First-principles data

When L12 MnNi3 in Pm-3m (+2% uniaxial strain along [001]) is calculated with DFT-PBEsol (remark: without LO-TO splitting), the top zone-centre optical mode is 299 cm⁻¹.
We ran DFT-PBEsol on Cu5ZnSe in P4/mmm (remark: without LO-TO splitting) and found that its top zone-centre optical mode is 226 cm⁻¹.
When NiSi in P4/nmm is calculated with DFT-HSE06 (remark: without LO-TO splitting), the top zone-centre optical mode is 424 cm⁻¹. Experiment gives NiSi (Pnma) a highest zone-centre phonon of 398 cm⁻¹ (film, Raman scattering at room temperature).
We ran DFT-PBEsol on Ca2CuO3 in Immm (remark: without LO-TO splitting) and found that its top zone-centre optical mode is 658 cm⁻¹. In experiments on it, the highest zone-centre phonon is 670 cm⁻¹ (powder, FTIR transmission).
When AlAsO4 in P3121 (+1.5% biaxial strain in the (0001) plane) is calculated with DFT-PBEsol (remark: without LO-TO splitting), the top zone-centre optical mode is 991 cm⁻¹.
When Ga₂AgAsTe₂ in I4̄m2 is calculated with DFT-r2SCAN (remark: without LO-TO splitting), the top zone-centre optical mode is 248 cm⁻¹.
We ran MACE-MPA-0 (machine-learned potential) on HfZrMo2Ge2 in I4mm (remark: without LO-TO splitting) and found that its top zone-centre optical mode is 227 cm⁻¹.
We ran PET-MAD-S 1.6+D3(BJ) (machine-learned potential) on Be2Br3I in Cm (remark: without LO-TO splitting) and found that its top zone-centre optical mode is 567 cm⁻¹.
When TaNbCu3Al3 in P4mm (+1.5% biaxial strain in the (001) plane) is calculated with DFT-HSE06 (remark: without LO-TO splitting), the top zone-centre optical mode is 325 cm⁻¹.
We ran DFT-r2SCAN on C54 TiGe₂ ((100) in-plane biaxial strain of -2%) (remark: without LO-TO splitting) and found that its top zone-centre optical mode is 343 cm⁻¹.
We ran DFT-PBEsol on Ge₂SSe in I4₁/amd (remark: without LO-TO splitting) and found that its top zone-centre optical mode is 192 cm⁻¹.
We ran PET-OMat-S (machine-learned potential) on MnRb₂Cl₄Br₂ in I4/mmm (fixed K₂MnCl₄Br₂ cell) (remark: without LO-TO splitting) and found that its top zone-centre optical mode is 332 cm⁻¹.
When NbFePt2 in P4/mmm (on the lattice of NbZnPt2) is calculated with DFT-PBEsol (remark: without LO-TO splitting), the top zone-centre optical mode is 181 cm⁻¹.
We ran DFT-PBEsol on SiGe in Imm2 (remark: without LO-TO splitting) and found that its top zone-centre optical mode is 478 cm⁻¹. Experiment gives Si0.5Ge0.5 (diamond-type random alloy, Fd-3m) a highest zone-centre phonon of 490 cm⁻¹ (film, 300 K, Raman scattering).
When Hg₅S₄Te in R3m is calculated with MACE-MPA-0+D3(BJ) (machine-learned potential) (remark: without LO-TO splitting), the top zone-centre optical mode is 264 cm⁻¹.
When D022 InPd₃ (+2% biaxial strain in (110), no Poisson relaxation) is calculated with DFT-PBEsol (remark: without LO-TO splitting), the top zone-centre optical mode is 186 cm⁻¹.